Simulation summary

Formula & Symmetry & measured & Method & Remark & Result \\
\hline
alpha-O₂Te & - & volume = 14.70 Å³/atom (diffraction) & PBE0 & - & average volume per atom 15.3 Å³ per atom \\
hexagonal Br₃CsMn & P6₃/mmc & - & PBE & in its own antiferromagnetic order & magnetization M 0.00 μB per atom \\
YbAgGe & P-62m & a = 7.05, c = 4.14 Å (ZrNiAl type, 298 K) & optB88-vdW & - & a 7.161 Å; c-axis lattice parameter 4.236 Å \\
beta-P₄Ru & - & band gap = 0.64 eV (h, triclinic, powder, 400 to 550 K, thermal gap, twice the resistivity activation energy, resistivity vs temperature) & rVV10 & - & theoretical direct gap Eg^dir 1.24 eV \\
cubic Hf₃N₄ & - & a = 6.701 Å (diffraction) & AM05 & - & a 6.642 Å \\
tetragonal P₂S₈Zn₃ & P-4n2 & band gap = 3.12 eV (optical) & HSEsol & - & theoretical direct gap Eg^dir 3.39 eV \\
C54 Si₂Ti & Fddd & formation enthalpy = -170.9 kJ/mol (powder, high-temperature calorimetry) & HSE06 & - & heat of formation -0.57 eV per atom \\
monoclinic Bi₃ClO₄ & C2/c & volume = 18.66 Å³/atom (293 K, diffraction) & revPBE & - & average volume per atom 21.1 Å³ per atom \\